First-principles data

Calculations on triclinic Cu1 In1 Pb1 Se1 Te3 in P1 (on the lattice of CuInSnTe3Se) with r²SCAN (remark: without LO-TO splitting) yield a top zone-centre optical mode of 194 cm-1.
With SevenNet-l3i5 (machine-learned potential), we obtain for NaTl2AlF6 in Fm-3m a wavenumber of the lowest-lying optical phonon at the Brillouin zone centre (negative if imaginary) of 47.53 cm-1.
With r²SCAN+D3(BJ)-ATM, we obtain for tetragonal Ca2 In2 La4 O1 S1 in I4/mmm (remark: doubtful: the cell and its end members may not have kept one structure) an energy relative to the composition-weighted average of CaLa₂InO and CaLa₂InS in their P4/mmm forms of -5.745 meV/atom.
With r²SCANh, we obtain for tetragonal Al2 In1 P2 Sb1 in I4̄m2 a computed energy gap of 1.79 eV.
With HSE06, we obtain for tetragonal Hf1 Mo2 Pt2 Ti3 in I4mm (+2.4% biaxial strain in the (110) plane) a V/N of 16.6 Å³ per atom.
With PBEsol, we obtain for tetragonal Nb1 O8 Si2 Y1 in I4̄m2 a wavenumber of the lowest-lying optical phonon at the Brillouin zone centre (negative if imaginary) of 109.9 cm-1, a ⟨ε∞⟩ of 4.506, an average κL at 300 K of 12.71 W/(m·K), a lattice thermal conductivity κ⊥ (normal to c) at 300 K of 12.06 W/(m·K), a lattice thermal conductivity parallel to c (300 K) of 14.00 W/(m·K) and an average κL at 300 K (isotopically pure) of 12.73 W/(m·K).
Calculations on cubic Ag1 Hf1 In1 Pd1 in F4̄3m with HSE06 yield a V/N of 18.3 Å³ per atom.
Calculations on hexagonal B1 C1 Hf1 in P6₃/mmc with r²SCAN yield an ab-plane electron-phonon resistivity at 300 K of 21.94 μΩ-cm, a 300 K lattice-scattering resistivity along c of 22.51 μΩ-cm, an electron-phonon coupling strength λ of 1.174 and a mean free path of electrons at 300 K of 3.573 nm.
Calculations on hexagonal As2 In3 P1 in P6₃mc with PBEsol yield a formation energy per atom of -0.18 eV/atom.
With HSE12, we obtain for hexagonal Al1 O1 Ti2 in P6₃/mmc a computed energy gap of 0.00 eV.
Calculations on TeO3 in R-3c with r²SCAN+D3(BJ) yield a computed energy gap of 2.03 eV. Experiment gives TeO3 (R-3c) a band gap of 3.25 eV (VF3-type rhombohedral (phase I, beta-TeO3), powder).
Calculations on Au3Ag2 in C2/m (-2.4% biaxial strain in the (001) plane) with r²SCAN+rVV10 yield a V/N of 16.9 Å³ per atom.
Calculations on hexagonal Fe1 Sb1 V1 in P6₃/mmc (+1.5% uniaxial strain along [1-100]) with PBEsol+SOC (remark: doubtful) yield a maximum local spin moment of 0.303 Bohr magnetons.
With PBEsol, we obtain for CdZn2SeTe2 in P2 a wavenumber of the lowest-lying optical phonon at the Brillouin zone centre (negative if imaginary) of 23.19 cm-1.
Calculations on tetragonal YOF with PBEsol yield a static relative permittivity of 14.7.
With r²SCAN+rVV10, we obtain for monoclinic Mo1 S4 Te1 in P2/m (+2% biaxial strain in the (100) plane) a first-shell Te bond distance (max.) of 2.639 angstrom and a lattice strain perpendicular to the (100) planes of -1.431 %.
With r²SCAN+SOC, we obtain for rhombohedral Li3 S3 Se1 V1 in R3m an average electron effective mass of 2.22 m₀.
Calculations on tetragonal Au2 Ga1 La1 Ti1 in I4̄m2 with PET-MAD-S 1.6 (machine-learned potential) yield a V/N of 21.2 Å³ per atom.
With rVV10, we obtain for beta-As2Te3 in R-3m a wavenumber of the lowest-lying optical phonon at the Brillouin zone centre (negative if imaginary) of -45.15 cm-1.
Calculations on tetragonal Au1 Pd1 Si2 Sr1 in I4̄m2 (+1.2% uniaxial strain along [110]) with r²SCAN+SOC yield a V/N of 19.1 Å³ per atom.
Calculations on monoclinic Cs2 Mg2 S4 Sr1 in C2/m (+1.6% biaxial strain in the (001) plane) with MACE-MPA-0+D3(BJ) (machine-learned potential) (remark: without LO-TO splitting) yield a top zone-centre optical mode of 350 cm-1.
With BEEF-vdW, we obtain for tetragonal Cu1 Rh1 Si2 Ti1 in I4̄m2 a formation energy per atom of -0.51 eV/atom.
With LDA, we obtain for cubic Al1 Ca3 O1 in Pm3̄m (-0.5% uniaxial strain along [110]) a wavenumber of the lowest-lying optical phonon at the Brillouin zone centre (negative if imaginary) of 145.9 cm-1.
Calculations on hexagonal Cs1 Pb1 Sb1 in P6₃mc with r²SCAN yield a theoretical density of 5.837 g/cm^3, a mean NN distance of 3.273 angstrom, an a-axis length of 4.660 angstrom, a unit-cell parameter c of 13.97 angstrom and a mean distance between the cesium site and the 7 closest atoms of 3.950 angstrom.